{"compound": "ordered BeTe0.5Se0.5", "space_group": "I-42d", "method": "G0W0@r2SCAN", "calculated band gap by G0W0 [eV]": 3.58}
{"compound": "AgBi5Nb4O18", "space_group": "Cm", "method": "G0W0@r2SCAN", "calculated band gap by G0W0 [eV]": 3.69}
{"compound": "GaMg2N4P", "space_group": "Pc", "system": "against: CdTe", "method": "G0W0@r2SCAN", "calculated band gap by G0W0 [eV]": 5.48}
{"compound": "AsCdClO2", "space_group": "P21/m", "method": "G0W0@r2SCAN", "calculated band gap by G0W0 [eV]": 4.54}
{"compound": "PbTi3O7", "space_group": "P21/m", "method": "G0W0@r2SCAN", "calculated band gap by G0W0 [eV]": 3.70}
{"compound": "In2Se3Zr", "space_group": "P21/m", "method": "G0W0@r2SCAN", "calculated band gap by G0W0 [eV]": 0.58}
{"compound": "Aurivillius-phase calcium bismuth tantalate", "space_group": "Cmc21", "system": "against: CdTe", "method": "G0W0@r2SCAN", "calculated band gap by G0W0 [eV]": 4.68}
{"compound": "LaMgH5", "space_group": "Cmcm", "method": "G0W0@r2SCAN", "calculated band gap by G0W0 [eV]": 3.06}
{"compound": "Al14Mg3O24", "space_group": "Cm", "method": "G0W0@r2SCAN", "calculated band gap by G0W0 [eV]": 8.04}
{"compound": "dibismuth tetroxide", "space_group": "C2/c", "system": "against: InP", "method": "G0W0@r2SCAN", "calculated band gap by G0W0 [eV]": 2.15, "expt.": "optical gap 2.0 eV (at an unstated temperature)"}
{"compound": "Bi2MoO6", "space_group": "C2/m", "method": "G0W0@r2SCAN", "calculated band gap by G0W0 [eV]": 2.66, "expt.": "Bi2MoO6 (orthorhombic Aurivillius, Pca21): band gap 2.56 eV (powder, UV-vis diffuse reflectance)"}
{"compound": "iridium diphosphide", "space_group": "P21/c", "method": "G0W0@r2SCAN", "calculated band gap by G0W0 [eV]": 1.21, "expt.": "optical gap 1.1 eV (300 K, direct)"}
{"compound": "Al3BC3", "space_group": "P63/mmc", "method": "G0W0@r2SCAN", "calculated band gap by G0W0 [eV]": 3.07}
{"compound": "InSTe", "space_group": "P21/c", "method": "G0W0@r2SCAN", "calculated band gap by G0W0 [eV]": 1.28}
{"compound": "PrSbO4", "space_group": "P21/c", "method": "G0W0@r2SCAN", "remark": "4f levels left out", "calculated band gap by G0W0 [eV]": 4.60}
{"compound": "Be2MgSe3", "space_group": "Cmc21", "method": "G0W0@r2SCAN", "calculated band gap by G0W0 [eV]": 5.19}
{"compound": "ordered Mg0.75Zn0.25Te", "space_group": "P-43m", "method": "G0W0@r2SCAN", "calculated band gap by G0W0 [eV]": 3.49}
{"compound": "AlSbTeZn", "space_group": "R3m", "method": "G0W0@r2SCAN", "calculated band gap by G0W0 [eV]": 2.28}
{"compound": "Hg2MgSe3", "space_group": "Imm2", "method": "G0W0@r2SCAN", "calculated band gap by G0W0 [eV]": 1.09}
{"compound": "Ac3AlS6", "space_group": "Cmc21", "method": "G0W0@r2SCAN", "calculated band gap by G0W0 [eV]": 3.89}
{"compound": "BrClF2Pb2", "space_group": "P4mm", "method": "G0W0@r2SCAN", "calculated band gap by G0W0 [eV]": 4.90}
{"compound": "As2Ge3Se6", "space_group": "R-3m", "method": "G0W0@r2SCAN", "calculated band gap by G0W0 [eV]": 0.51}
{"compound": "Ca3O7Zr2", "space_group": "Cmc21", "method": "G0W0@r2SCAN", "calculated band gap by G0W0 [eV]": 6.36}
{"compound": "tricalcium tellurate", "space_group": "P21/c", "method": "G0W0@r2SCAN", "calculated band gap by G0W0 [eV]": 6.41}